DFT results

CsPbI₂Br perovskite (P4/mmm, no. 123)
functional: DFT (r2SCAN)
cell volume per atom: 48 Å3/atom
experimental value: CsPbI2Br (P21/m): volume 48.16 Å³/atom (295 K, diffraction)

alpha-tin selenide (Pnma, no. 62), freestanding sheet, 3 layers thick
functional: DFT (r2SCAN)
VBM depth below vacuum: 4.6 eV
experimental value: SnSe (orthorhombic (GeS-type, Pnma)): ionisation energy 4.92 eV ((100) face, XPS secondary cut-off)

Nb₂WCN₂ (Amm2, no. 38), V_Nb⁰ center (next to 2 C and 4 N), pure-element reservoirs, 30-atom supercell
functional: MACE-MPA-0 (machine-learned potential)
formation energy E_f: 2.6 eV

In₄TeSeS₂ (Cm, no. 8)
functional: r²SCAN+D4
reciprocal of the direction-averaged inverse hole effective mass: 0.312 m₀

Ti4C3N (R-3m), (11-20) surface, 6.0 Å film
functional: DFT-PBEsol
electron work function: 3.6 eV

(11-20)-oriented wurtzite aluminum arsenide surface (P6₃mc, no. 186), d_slab = 4.0 Å
functional: DFT-PBEsol
VBM depth below vacuum: 5.7 eV
experimental value: AlAs (F-43m): ionisation energy 6 eV

TiSe (titanium monoselenide) (Pnma, no. 62)
functional: DFT (LDA)
density of electronic states g(E) within roughly 0.2 eV on either side of the Fermi level: 0.556 states/eV per atom

BaSrSb4O12 (P2/m), neutral Sb vacancy (site 2 of 2), 36-atom cell
functional: DFT (LDA)
net spin magnetic moment per cell: 5 μB
largest local magnetic moment (spin contribution): 0.839 μB

CsGeI3 (R3m), neutral Ge vacancy, 45-atom cell, from the pure elements
functional: DFT-PBEsol
formation energy E_f: 1.1 eV

cubic silicon diphosphide
functional: optB88-vdW
density of electronic states g(E) within roughly 0.4 eV on either side of the Fermi level: 0.119 states/eV per atom

(100)-oriented NbVO₅ surface (Pmn2₁, no. 31), d_slab = 9.3 Å
functional: DFT-PBE
average distance from each atom to its closest neighbor: 1.745 angstrom
slab thickness between the outermost nuclei: 8.495 angstrom
minimum interatomic distance: 1.594 angstrom

(11-20)-oriented GaAl₂As₃ surface (P3m1, no. 156), d_slab = 6.0 Å
functional: HSE06@PBE
calculated minimum direct band gap: 1.125 eV

CsLaSi₄ (C222₁, no. 20)
functional: DFT-PBEsol
unit cell dimension a: 9.252 angstrom
unit cell dimension b: 9.627 angstrom
cell parameter along the c axis: 6.438 angstrom
mass per unit volume: 4.450 g cm⁻³
average distance from each atom to its closest neighbor: 2.675 angstrom
minimum interatomic distance: 2.371 angstrom

rutile osmium dioxide, P_O center, 1 out of 16
functional: vdW-DF-C09
remark: doubtful: it includes the strain energy of another functional's geometry
substitution energy E_sub: 4.0 eV

C11b tungsten disilicide, V_W⁰ center, (001)-oriented, in-plane biaxial strain of +1%, supercell size 27 atoms
functional: DFT-PBE
density of electronic states g(E) within roughly 0.4 eV on either side of the Fermi level: 0.175 states/eV per atom

MoVS4 (Pmma), sheet, 3 layers
functional: PBE+D3(BJ)
electron work function: 6.0 eV